Computed values

Formula  Symmetry  Case  observed  Theory  Remark  Result
ZrTaC2  P4/mmm  -  -  DFT (LDA)  -  near-Fermi-level density of states (DOS, window half-width ≈ 0.2 eV) 0.291 states/eV per atom; Fermi velocity averaged over the Fermi surface 7.274 10⁵ m/s
MnFeCo3Ni3  No. 99  Ir-on-Co substitution (Ir_Co) (next to 4 Co, 4 Mn and 4 Ni), 16.7% Ir-doped  -  DFT-PBEsol  -  near-Fermi-level density of states (DOS, window half-width ≈ 0.4 eV) 1.152 states/eV per atom; spin polarization ratio near the Fermi energy -2.77 %; net μ_spin per cell 20.12 μ_B; largest on-site spin moment 2.668 μ_B
InAlAsSb(11-20) surface  No. 156  8.5 Å thick film  -  DFT-PBE  -  ionisation energy 4.8 eV
ZrTi2N3(10-10) surface  No. 164  5.3 Å thick film  -  WC  -  work function 4.1 eV
RuCoZnGe  No. 216  -  -  DFT-PBEsol  -  Fermi velocity averaged over the Fermi surface 5.419 10⁵ m/s; Hill-averaged shear modulus GH 84.50 GPa; E_VRH 224.5 GPa; elastic stiffness constant C11 322.9 GPa; elastic stiffness constant C12 165.6 GPa; elastic stiffness constant C44 88.65 GPa
Au3CdSn  No. 156  -  -  revPBE  -  atomic volume 23 Å3/atom
Ba2Se3S  Pc  -  -  DFT-r2SCAN  -  atomic volume 33 Å3/atom
w-AlN  -  -  band gap = 6.28 eV (hexagonal, 0 K)  HSE06@PBE  -  calculated electronic band gap 5.5 eV
SnBiSbTe4  No. 160  2D sheet, 2L  -  rev-vdW-DF2  doubtful  CBM depth below vacuum 4.5 eV
GeC  No. 44  2D sheet, 2L  -  vdW-DF-cx  doubtful  near-Fermi-level density of states (DOS, window half-width ≈ 0.2 eV) 0.309 states/eV per atom
PtPdGe2  Pmc21  -  -  DFT-PBEsol  -  unit cell dimension a 3.644 Å; unit cell dimension b 6.139 Å; c-axis lattice parameter 5.728 Å; crystal density 11.58 g cm⁻³; mean nearest-neighbour (NN) spacing 2.485 Å; shortest nearest-neighbor distance 2.476 Å
Mg2ZnO3(10-10) surface  No. 164  5.2 Å thick film  -  CHGNet 0.3.0 (machine-learned potential)  -  surface formation energy 1.9 J m-2
wurtzite-derived MgGeN2(100) surface  -  5.5 Å thick film  -  MACE-MPA-0 (machine-learned potential)  -  surface formation energy 1.6 J m-2
TiCoNiSi6  No. 107  -  -  SevenNet-0 (machine-learned potential)  -  atomic volume 14 Å3/atom
BN  No. 187  -  BN (F-43m): volume = 5.91 Å³/atom (diffraction)  DFT (LDA)  -  atomic volume 9 Å3/atom
HfTiO4  No. 26  In-on-Ti substitution (In_Ti), 1 out of 4  -  revTPSS  -  net μ_spin per cell 1 μ_B; largest on-site spin moment 0.323 μ_B
Cd4Ca4AsP3Cl4  No. 187  -  -  PET-OMat-S+D3(BJ) (machine-learned potential)  -  formation energy -1.1 eV per atom
alpha-quartz GeO2  P3221  -  a = 4.987, c = 5.652 Å (α-quartz type, 299 K)  DFT (LDA)  -  unit cell dimension a 4.877 Å; c-axis lattice parameter 5.641 Å
ZrTa2C3  No. 164  neutral Ta vacancy (V_Ta), pure-element reservoirs, 24-atom supercell  -  r2SCAN+SOC  doubtful: it includes the strain energy of another functional's geometry  energy of formation 5.6 eV
CsAlO2  No. 227  -  -  DFT (LDA)  -  calculated electronic band gap 4.5 eV
MgZnSSe  No. 156  -  -  DFT-PBE  -  atomic volume 23 Å3/atom
Ca2Cl3Br(11-20) surface  No. 187  7.1 Å thick film  -  revPBE+D3(BJ)  -  ionisation energy 6.2 eV
GaSe  -  I substituting for Se in a sheet, 1 in 18  -  DFT-r2SCAN  doubtful  substitutional energy 2.1 eV
NbW2Mo3C6  No. 156  B-on-C substitution (B_C) (site 2 of 6), 16.7% B-doped  -  TPSS  -  near-Fermi-level density of states (DOS, window half-width ≈ 0.4 eV) 0.365 states/eV per atom
Zr3NbC4  No. 166  neutral C self-interstitial (C_i), calculated in a cell of 32 atoms  -  DFT-PBEsol  -  near-Fermi-level density of states (DOS, window half-width ≈ 0.4 eV) 0.261 states/eV per atom
HfTiSe4(010) surface  No. 7  12.9 Å thick film  -  WC  doubtful: it includes the strain energy of another functional's geometry  surface formation energy 1.0 J m-2
AlB2-type MgB2  No. 191  neutral B vacancy (V_B), calculated in a cell of 24 atoms  -  DFT (LDA)  -  mean outward displacement of first-shell atoms from the defect site 0.312 Å; largest atomic shift in the host crystal 0.312 Å
ZnCdTe2  No. 123  -  -  DFT-r2SCAN  -  crystal density 6.904 g cm⁻³; mean nearest-neighbour (NN) spacing 2.955 Å; average bond length from Cd to its 6 closest atoms 2.964 Å; average bond length from Zn to its 6 closest atoms 2.964 Å
Sr2Pd2In  No. 15  Pb-on-In substitution (Pb_In), 12.5% Pb-doped  -  DFT-r2SCAN  -  near-Fermi-level density of states (DOS, window half-width ≈ 0.4 eV) 0.432 states/eV per atom
Sc3Al2N5  No. 12  neutral antisite Al on the Sc sublattice (Al_Sc) (site 1 of 2), calculated in a cell of 30 atoms  -  DFT-PBEsol  -  mean outward displacement of first-shell atoms from the defect site -0.071 Å; largest atomic shift in the host crystal 0.088 Å
GaAl3N4(11-20) surface  No. 156  4.7 Å thick film  -  DFT-PBE  -  ionisation energy 5.4 eV
ZrWC2(11-20) surface  No. 187  9.3 Å thick film  -  r2SCAN+SOC  -  near-Fermi-level density of states (DOS, window half-width ≈ 0.2 eV) 0.454 states/eV per atom